Nb<sub>3</sub>VCr<sub>2</sub>Co<sub>2</sub> (I4mm) was studied in PET-OMat-S (machine-learned potential), where its incompressibility equals 192 GPa.

Within EAM (force field), MoNiCu (P-6m2) is found to have an incompressibility of 126 GPa.

ZrGeO<sub>4</sub> (P4/nbm) was studied in PBEsol, where its incompressibility equals 234 GPa. Experiment gives ZrGeO4 (I41/a) a bulk modulus of 238 GPa (high-pressure angle-dispersive powder X-ray diffraction).

Within r2SCAN, Na<sub>2</sub>Pb<sub>2</sub>S<sub>3</sub> (C2/m) is found to have an incompressibility of 25 GPa.

Cd<sub>5</sub>SeTe<sub>4</sub> (Imm2) was studied in bond-order (force field), where its incompressibility equals 40 GPa.

Within HSE06, ZrNbMoIr (F-43m) is found to have an incompressibility of 229 GPa.

NiPt<sub>5</sub>Al<sub>2</sub> (I4/mmm) was studied in PBEsol, where its incompressibility equals 243 GPa.

Within PET-OMat-S (machine-learned potential), MgHgGa<sub>2</sub>Al<sub>2</sub>S<sub>6</sub>Se<sub>2</sub> (P1) is found to have an incompressibility of 37 GPa.

Ta<sub>4</sub>W<sub>4</sub>Mo<sub>3</sub> (C2/m) was studied in MACE-MPA-0 (machine-learned potential), where its incompressibility equals 309 GPa.

MgSc<sub>5</sub>Cu<sub>4</sub>Ni<sub>2</sub> (Cm) was studied in PET-OMat-S (machine-learned potential), where its incompressibility equals 92 GPa.

Within PBEsol, InAl<sub>4</sub>As<sub>3</sub>Sb<sub>2</sub> (Imm2) is found to have an incompressibility of 61 GPa.

MgAgInS3 (Cm) was studied in PBEsol, where its incompressibility equals 60 GPa.

Within PBEsol, SrScIn (P4/nmm) is found to have an incompressibility of 36 GPa.

Sc<sub>2</sub>SiO<sub>5</sub> (I4<sub>1</sub>/amd) was studied in PBEsol, where its incompressibility equals 174 GPa.

Within PET-OMat-S (machine-learned potential), MnFe<sub>2</sub>ZnN (P4/mmm) is found to have an incompressibility of 97 GPa.

Ca<sub>2</sub>GaAl<sub>2</sub> (C2/m) was studied in PBEsol, where its incompressibility equals 48 GPa.

HfSb<sub>3</sub> (Cmcm) was studied in PBEsol, where its incompressibility equals 85 GPa.

Hf<sub>2</sub>NbVN<sub>4</sub> (Cm) was studied in PET-OMat-S (machine-learned potential), where its incompressibility equals 233 GPa.

Within MACE-MPA-0+D3(BJ) (machine-learned potential), Sc2Bi3SbTe9 (Cm) is found to have an incompressibility of 31 GPa.

Within PBEsol, Mn<sub>3</sub>CoNi<sub>4</sub>Al<sub>8</sub> (I4/mmm) is found to have an incompressibility of 161 GPa.

Within SevenNet-l3i5 (machine-learned potential), WNi<sub>2</sub>Cu (P4/mmm) is found to have an incompressibility of 254 GPa.

Ti<sub>3</sub>NbMn<sub>4</sub> (Pmmm) was studied in PET-OMat-S (machine-learned potential), where its incompressibility equals 172 GPa.

Eu<sub>2</sub>Co<sub>3</sub>RuSi<sub>4</sub> (C222) was studied in SevenNet-l3i5 (machine-learned potential), where its incompressibility equals 107 GPa.

Within PBEsol, FePtCu<sub>2</sub> (I-4m2) is found to have an incompressibility of 199 GPa.

Cu<sub>5</sub>Au<sub>3</sub>In (Imm2) was studied in PBEsol, where its incompressibility equals 151 GPa.

Within PET-OMat-S (machine-learned potential), MnBiS<sub>2</sub> (C2/m) is found to have an incompressibility of 68 GPa.

Within r2SCAN, NaCuAgPS<sub>4</sub> (I-4) is found to have an incompressibility of 53 GPa.

Co<sub>2</sub>Al (Cmmm) was studied in MEAM (force field) (remark: doubtful: it relaxed to a cell whose proportions differ from the given one's by over 8%), where its incompressibility equals 183 GPa.

Within EAM (force field), Co<sub>2</sub>PtNiCu<sub>4</sub> (P3m1) is found to have an incompressibility of 144 GPa.

Within SevenNet-0 (machine-learned potential), Mg<sub>3</sub>Zr<sub>2</sub> (R-3m) is found to have an incompressibility of 51 GPa.

Sr<sub>3</sub>Zn<sub>11</sub> (Immm) was studied in r2SCAN, where its incompressibility equals 53 GPa.

Rb<sub>2</sub>AgRhCl<sub>6</sub> (Fm-3m) was studied in PET-OMat-S (machine-learned potential), where its incompressibility equals 31 GPa.